Ga1 Ir1 Sc1(10-10) surface [P-62m], t_film = 6.1 Å / hybrid DFT (HSE06) / vacuum work function: 3.6 eV
Ca1 In2 Ni1(001) surface [Cmcm], t_film = 11.3 Å / hybrid DFT (HSE06) / density of states within about 0.2 eV of the Fermi energy: 0.530 states/eV per atom
O4 Sn1 V1(110) surface [I4₁md], t_film = 9.2 Å / DFT (r2SCAN) / average nearest-neighbour interatomic distance: 1.886 angstrom / film thickness (nucleus to nucleus): 8.834 angstrom / minimum nearest-neighbour distance: 1.736 angstrom
Al7 Ca3 Mg2(100) surface [C2/m], t_film = 4.6 Å / DFT (PBEsol) / computed electronic band gap: 0.0 eV
Co3Zn [P4/mmm], (110) surface, 7.1 Å film / hybrid DFT (HSE06) (remark: doubtful: the cells may be in different spin or electronic states, so their differences needn't come from the stated change) / magnetic moment: 1.4 μB/atom
titanium diboride (TiB₂) [P-3m1], Mn replacing Ti, substituted fraction x = 1/18 / DFT (LDA) (remark: doubtful: it includes the strain energy of another functional's geometry) / energy of substitution: 3.3 eV
Al2 Lu1 Ni1(001) surface [Cmcm], t_film = 6.8 Å / DFT (PBEsol) / density of states within about 0.2 eV of the Fermi energy: 0.742 states/eV per atom
V8Mo [I4/mmm], (101) surface, 8.5 Å film / DFT (r2SCAN) / vacuum work function: 3.9 eV
Pd2 Sb2 Sr1(100) surface [P4/nmm], t_film = 13.9 Å / HSEsol / density of states within about 0.2 eV of the Fermi energy: 0.367 states/eV per atom
Br1 F2 Ge1 Tl1 [P-1], neutral Tl vacancy, simulation box of 30 atoms / rVV10 (remark: doubtful: this method may have relaxed the cell to another structure than the given one) / net spin magnetic moment per cell: 0.328 Bohr magnetons / maximum atom-resolved spin moment: 0.031 Bohr magnetons
Co8 Nb1 Ta1 W2 [P3m1], Ni replacing Co (site 2 of 4), substituted fraction x = 1/24 / rev-vdW-DF2 (remark: doubtful: it includes the strain energy of another functional's geometry) / energy of substitution: 0.1 eV
Hf6 Ir1 Sb2 [P31m] / DFT (PBEsol) / density of states within about 0.4 eV of the Fermi energy: 0.625 states/eV per atom
Au1 Ir2 Ti2 [P4/mbm] / DFT (LDA) / density of states within about 0.4 eV of the Fermi energy: 0.621 states/eV per atom
Nb1 Sb1 Se4 [C2/m], nanosheet, 1-layer-thick film / DFT (LDA) / vacuum work function: 5.6 eV
Be1 Hg6 Mg1 S8 [F-43m] / HSE12 / computed electronic band gap: 1.7 eV
Pt1 S8 Sn1 Ti2 [P3m1], neutral Pt antisite on the Ti site (site 1 of 2), simulation box of 36 atoms / DFT (r2SCAN) / computed largest gap near EF: 0.456 eV / computed gap between the highest occupied and lowest unoccupied levels: 0.456 eV
Al1 In2 Sb3 [P1], Si replacing Sb (next to 3 Al, 1 In and 2 Sb), substituted fraction x = 1/18 / hybrid DFT (HSE06) (remark: doubtful: it includes the strain energy of another functional's geometry) / energy of substitution: 0.8 eV
B1 C3 Fe1 Mn3 [Pm] / DFT (PBEsol) / bulk modulus B: 224 GPa
Zr2Co2Au [P4/mbm], neutral Co-on-Zr antisite, 30-atom cell / hybrid DFT (HSE06) / spin polarization P close to the Fermi level: 18.81 % / maximum atom-resolved spin moment: 2.266 Bohr magnetons
C1 Ge6 Si6 Sn1 [P1] / AM05 / density of states within about 0.4 eV of the Fermi energy: 0.080 states/eV per atom
As1 Fr1 Sn1 [P6₃mc] / DFT (PBEsol) / me*: 0.78 m0
Cd2 S3 Se3 Zn4 [Pm], I replacing Se (site 2 of 3), substituted fraction x = 1/6 / DFT (PBEsol) / energy of substitution: 1.5 eV
Ti3NiS6 [P-31c], Hf substituting for Ti (site 2 of 2), 1 in 12 / DFT (PBEsol) / density of states within about 0.4 eV of the Fermi energy: 0.430 states/eV per atom
MgO2 [Pa-3], Ba substituting for Mg, 1 in 16 / RS-DDH / computed largest gap near EF: 7.580 eV / computed gap between the highest occupied and lowest unoccupied levels: 7.580 eV [experiment: MgO2 (Pa-3): optical gap = 4.41 eV (nanostructure, UV-Vis absorption)]